Compound, Symmetry, Case, Theory, Remark, Result, experimental value
zeta-Mn2N, Pbcn, -, DFT-r2SCAN, -, crystallographic density Dx 6.18 g/cm³; decomposition energy ΔEd (compound minus competing phases) 38 meV atom⁻¹; crystal binding energy relative to isolated atoms 4.20 eV atom⁻¹; total density of states (TDOS) at EF 0.35 per eV per atom, Mn2N (phase not stated): density 6.51 g/cm³ (X-ray)
Pt2SnS6, P-3m1, temperature: 300, Boltzmann equation in r2SCAN+rVV10, -, "mean phonon thermal conductivity κph at 300 K calculated using r2SCAN with van der Waals corrections 45.6 W/m·K; lattice thermal conductivity along the least conductive direction at 300 K (BTE, r2SCAN) 0.96 W/m·K; max-to-min anisotropy ratio of the phonon thermal conductivity at 300 K from r²SCAN BTE calculations 70.85; mean phonon Γ/ω at 300 K (r2SCAN BTE) 0.80 %; wave-like tunneling fraction of the lattice thermal conductivity at 300 K from the Boltzmann transport equation with r2SCAN 0.23 %", -
BaMo3S6, Amm2, -, DFT-r2SCAN, the magnetic order is undecided, largest atom-resolved magnetic moment 0.49 μB; saturation magnetisation μ_0M_s 0.10 T, -
Sr3W2O9, C2/c, -, "r2SCANh, of the electrons alone, at long wavelengths", -, refractive index anisotropy (Δn) 0.111; index of refraction (n) 2.027, -
SrIr2O4, P21/m, (101) surface, DFT-r2SCAN, -, surface energy per unit area 1.03 J m-2, -
ScGa3S6, P31, (11-21) surface, DFT-r2SCAN, -, surface energy per unit area 0.45 J m-2, -
In3Se2S2, C2/m, -, DFT-r2SCAN, -, volume per atom 24.0 Å^3/atom, -
MgNiRhAl5, P31m, spin-orbit: if heavy, DFT-r2SCAN, -, "phonon-limited resistivity at 300 K along the most conductive direction (r2SCAN, with any spin-orbit correction) 25.39 μΩ cm; ρ_max/ρ_min over directions (r2SCAN, SOC-corrected where applicable) 1.63; phonon-limited resistivity at 77 K from the Ziman formula (r2SCAN, including any spin-orbit correction) 3.94 μΩ cm; relative increase in electron-phonon resistivity with temperature at 300 K in r²SCAN (spin-orbit correction included, if any) 0.380 % per K; electron transport relaxation time τtr at 300 K (Drude model, r2SCAN, incl. any SOC correction) 16.3 fs; Drude plasma frequency calculated with r2SCAN 3.21 eV", -
Fe7Ga5Al19, R-3, -, DFT-r2SCAN, -, ε_elec from r2SCAN 34.96, -
linzhiite (iron disilicide), -, (101) face, DFT-r2SCAN, -, WF 4.59 eV, "FeSi2 (Cmce): work function 4.7 eV (film, ultraviolet photoelectron spectroscopy)"
Hf2TiNb3O9N3, P2_1, -, DFT-HSE06, without LO-TO splitting, maximum zone-center phonon frequency (no LO-TO splitting) 822 cm-1, -
Mn2Ni8Ga3Al2Si, P4mm, -, DFT-r2SCAN, -, largest atom-resolved magnetic moment 3.69 μB; saturation magnetisation μ_0M_s 0.54 T; Fermi-level spin polarization magnitude 18 %; FM stabilisation energy against the most favourable competing order 7 meV per magnetic atom, -
Cu3HgZn2GaSiTe8, P-4, -, DFT-HSE06, -, computed energy gap 0.95 eV, -
TaV2O4F2(110) slab, P4_2/mnm, -, DFT-r2SCAN, -, WF 4.79 eV, -
ZrTa2, P-3m1, -, r2SCAN+D4, -, incompressibility 153 GPa, -
K2CoO3, Cmcm, -, r2SCAN+U, -, volume per atom 18.0 Å^3/atom, -
Li4LuSc3C2O4, R3m, -, DFT-r2SCAN, -, crystallographic density Dx 4.76 g/cm³; decomposition energy ΔEd (compound minus competing phases) 24 meV atom⁻¹; crystal binding energy relative to isolated atoms 5.56 eV atom⁻¹, -
Cs2BiSb, P2_12_12_1, -, DFT-r2SCAN, -, crystallographic density Dx 4.95 g/cm³; decomposition energy ΔEd (compound minus competing phases) 8 meV atom⁻¹; crystal binding energy relative to isolated atoms 2.12 eV atom⁻¹, -
silicon nitride, P6_3/m, -, DFT-r2SCAN, -, crystallographic density Dx 3.07 g/cm³; decomposition energy ΔEd (compound minus competing phases) 68 meV atom⁻¹; crystal binding energy relative to isolated atoms 5.95 eV atom⁻¹, "Si3N4 (phase not stated): density 3.2 g/cm³ (fiber); Si3N4 (α, P31c): cohesive energy 3993.2 kJ/mol"
Cu3Si2, R-3m, -, DFT-r2SCAN, -, "r2SCAN resistivity of a square wire of width 8 nm at 300 K, including any spin-orbit correction 17.3 μΩ cm; electron transport relaxation time τtr at 300 K (Drude model, r2SCAN, incl. any SOC correction) 9.6 fs; phonon-limited resistivity at 77 K from the Ziman formula (r2SCAN, including any spin-orbit correction) 1.44 μΩ cm; plasma frequency (r2SCAN, with any SOC correction) 7.05 eV; relative increase in electron-phonon resistivity with temperature at 300 K in r²SCAN (spin-orbit correction included, if any) 0.375 % per K; ρ_max/ρ_min over directions (r2SCAN, SOC-corrected where applicable) 1.88", -
Au3Si4P4H, P63mc, -, DFT-r2SCAN, with spin-orbit coupling, decomposition energy ΔEd (compound minus competing phases) 31 meV atom⁻¹, -
AuAlGeTe4, I-4, -, HSE06+D3, -, magnetic moment 0.00 μB/atom, -
BiMnAuO5, Pbam, temperature: 300, Boltzmann equation in r2SCAN+U, without scattering by spins, "isotropically averaged lattice contribution to the thermal conductivity at 300 K (DFT+U, r2SCAN functional) 4.30 W/m·K; lattice thermal conductivity along the least conductive direction at 300 K (BTE, r2SCAN+U) 2.59 W/m·K; κ_lat anisotropy ratio (max/min) at 300 K from BTE calculations using r2SCAN with a Hubbard U correction 2.09", -
hexagonal cesium cadmium bromide, -, -, GW (G₀W₀@r2SCAN), -, computed energy gap 5.20 eV, optical gap 4.1 eV (experimental value quoted from earlier work)
MgBe2V2O8, P-3, -, DFT-r2SCAN, -, elastic shear modulus 57 GPa; Young's modulus 148 GPa, -
Ni3PdSi4(011) slab, Pm, no spin, DFT-r2SCAN, -, surface energy per unit area 1.55 J m-2, -
Cs2CdSnTe4, Fddd, (012) surface, r2SCAN+rVV10, -, surface energy per unit area 0.21 J m-2, -
SrMgCd2O4, Pmn2_1, -, "r2SCAN, of the electrons alone, at long wavelengths", -, refractive index anisotropy (Δn) 0.049; index of refraction (n) 1.959, -
chalcopyrite CuBSe2, I-42d, "wavelength: 355, thickness: 2000, diameter: 80, bias: 5, gap: HSE06, bands: semilocal", AMSET (on r2SCAN's bands), -, μn (photodiode) 486.0 cm²/Vs; μp in the photodiode 386.1 cm²/Vs, -
YCu2Ge2, I4/mmm, -, DFT-r2SCAN, -, crystallographic density Dx 7.19 g/cm³; decomposition energy ΔEd (compound minus competing phases) -46 meV atom⁻¹; crystal binding energy relative to isolated atoms 4.49 eV atom⁻¹; total density of states (TDOS) at EF 0.22 per eV per atom, -
La2FeN2, I4/mmm, -, DFT-r2SCAN, the magnetic order is undecided, magnetic moment 0.00 μB/atom, -
Ti2AlO, P6_3/mmc, -, r2SCAN+rVV10, -, formation energy per atom -1.64 eV atom⁻¹, -